First-principles data

crystal	space group	system	functional	remark	result	lab value
Cd2AsCl	R-3m	under 2 GPa pressure	WC	-	density of states within about 0.2 eV of the Fermi level 0.208 states/eV per atom; mean Fermi velocity 5.894 10⁵ m/s	-
MoVS4	P-6m2	-1.2% biaxial strain in the (0001) plane	PBE+D3(BJ)	-	net moment 0.1 μB/atom	-
PdPtSn8	C222	-	PW91	-	density of states within about 0.2 eV of the Fermi level 0.382 states/eV per atom	-
VNbO4	Cmmm	[100] axis strained uniaxially by -1.5%	GGA-PBEsol	-	lattice constant a 6.469 Å; lattice constant b 6.648 Å; lattice constant c 2.979 Å; density 5.387 g/cm³; mean distance to the nearest neighbour 1.965 Å; shortest distance from O to its first shell of neighbours 1.953 Å	-
LaCrO3	R-3c	+1.5% uniaxial strain along [0001]	GGA-PBE	-	largest spin moment on one atom 2.759 μB	unstrained LaCrO3 (perovskite, Pnma): ordered moment 2.8 μB (for Cr)
chalcopyrite CuGaSe2	-	under 4 GPa pressure	SevenNet-0 (machine-learned potential)	-	volume 21 Å³/atom	CuGaSe2 (I-42d) at ambient pressure: volume 21.76 Å³/atom (293 K, diffraction)
AgNiAsBr	R3m	-	PET-OMat-S (machine-learned potential)	-	energy of formation -0.1 eV/atom	-
ZrTi2MoSi8	C222	[001] axis strained uniaxially by -2.4%	GGA-PBE	-	lattice constant a 8.391 Å; lattice constant b 8.720 Å; lattice constant c 4.726 Å; density 4.875 g/cm³; mean distance to the nearest neighbour 2.548 Å; shortest distance from Zr to its first shell of neighbours 2.654 Å	-
Al3B3As4P2	Amm2	-	PET-OMat-S+D3(BJ) (machine-learned potential)	-	volume 20 Å³/atom	-
Pb2ZrRuO6	Fm-3m	at 8 GPa	GGA-PBEsol	-	calculated band gap 0.0 eV	-
NbMo	Pm-3m	-	GGA-PBEsol	-	density of states within about 0.2 eV of the Fermi level 0.567 states/eV per atom; mean Fermi velocity 8.648 10⁵ m/s; shear modulus (Hill average) 87.23 GPa; Young's modulus (Hill average) 232.5 GPa; elastic constant C11 402.7 GPa; elastic constant C12 145.5 GPa	-
HfSi5N8	I-4	-	r2SCAN meta-GGA	-	mean electronic relative permittivity 4.922	-
HfWMo2N4	P3m1	under 7.5 GPa pressure	r2SCAN meta-GGA	-	calculated band gap 0.0 eV	-
Sn4S2SeTe	Pm	-	DFT-LDA	-	mean electron mass 0.28 m_e	-
CdZn3S2Te2	P-4m2	under biaxial strain of -1.6% in the (001) plane	DFT-LDA	-	energy relative to the unstrained cell 2.642 meV/atom; mean in-plane stress, positive in tension -1.112 GPa	-
gamma-In2S3	P-3m1	-	GW (G0W0@PBE)	-	calculated smallest direct gap 1.707 eV	In2S3 (β, I41/amd): smallest direct gap 2.03 eV (300 K, optical)
ZrMoN2	P-6m2	-	PET-MAD-S 1.6 (machine-learned potential)	-	shear modulus (Hill average) 27.65 GPa; Young's modulus (Hill average) 79.70 GPa; Poisson's ratio (Hill average) 0.441	-
2H-SiC	P63mc	+1.2% biaxial strain in the (10-10) plane	PBE0@PBE	-	calculated band gap 3.7 eV	unstrained SiC (2H, P63mc): band gap 3.2 eV
vacancy-ordered double perovskite Rb2TiCl6	Fm-3m	-	LAK	doubtful: it includes the strain energy of another functional's geometry	energy of formation -2.2 eV/atom	formation enthalpy -1767 kJ/mol
hexagonal BN	-	[1-100] axis strained uniaxially by -2.4%	HSEsol	-	calculated band gap 4.8 eV	unstrained BN (hexagonal, P63/mmc): band gap 6.4 eV (approximate)
BaSrF4	P4/mmm	-	DFT-LDA	-	lowest optical phonon at the zone centre (negative if imaginary) 116.9 cm⁻¹	-
GeSi3	Pmn21	(001) plane strained biaxially by +1.5%, remaining dimensions unchanged	HSE06@PBE	-	calculated smallest direct gap 1.085 eV	-
Li2TaNbO6	R3	under 5 GPa pressure	GGA-PBE	-	volume 11 Å³/atom	-
Cs2CuNbSe4	Fddd	-	DFT-LDA	-	calculated band gap 1.6 eV	-
Ca2SO	P4/mmm	-	vdW-DF-C09	-	elastic Debye temperature 542.1 K	-
Ga2BAs3	Imm2	under biaxial strain of -1% in the (010) plane	MACE-MPA-0 (machine-learned potential)	-	energy relative to the unstrained cell 1.741 meV/atom; mean in-plane stress, positive in tension -1.389 GPa	-
CrVS4	P2/m	-	PBE+D3(BJ)	-	shortest distance from V to its first shell of neighbours 2.322 Å; longest distance from V to its first shell of neighbours 2.333 Å	-
Ti3Ta3Ru4Cu2	P-3m1	-	optB86b-vdW	doubtful: the average over energy may be far from the value at the Fermi level itself, and can even change the other way	density of states within about 0.4 eV of the Fermi level 0.616 states/eV per atom	-
GeSn2N4	Pm	-	PET-OMat-S (machine-learned potential)	without LO-TO splitting	top optical phonon 800 cm-1	-
Cd2AsI	-	free-standing 2D crystal	HSE06 hybrid DFT	-	calculated band gap 1.0 eV	-
Ge3Si3N8	R3	-	DFT-LDA	-	lattice constant a 9.341 Å; lattice constant c 5.736 Å; density 4.761 g/cm³; mean distance to the nearest neighbour 1.759 Å; shortest distance from Si to its first shell of neighbours 1.727 Å; longest distance from Si to its first shell of neighbours 1.780 Å	-
YTaCu2Si4	P4mm	under biaxial strain of +2.4% in the (110) plane	GGA-PBEsol	-	density of states within about 0.2 eV of the Fermi level 0.275 states/eV per atom; energy relative to the unstrained cell 14.26 meV/atom; mean in-plane stress, positive in tension 5.949 GPa	-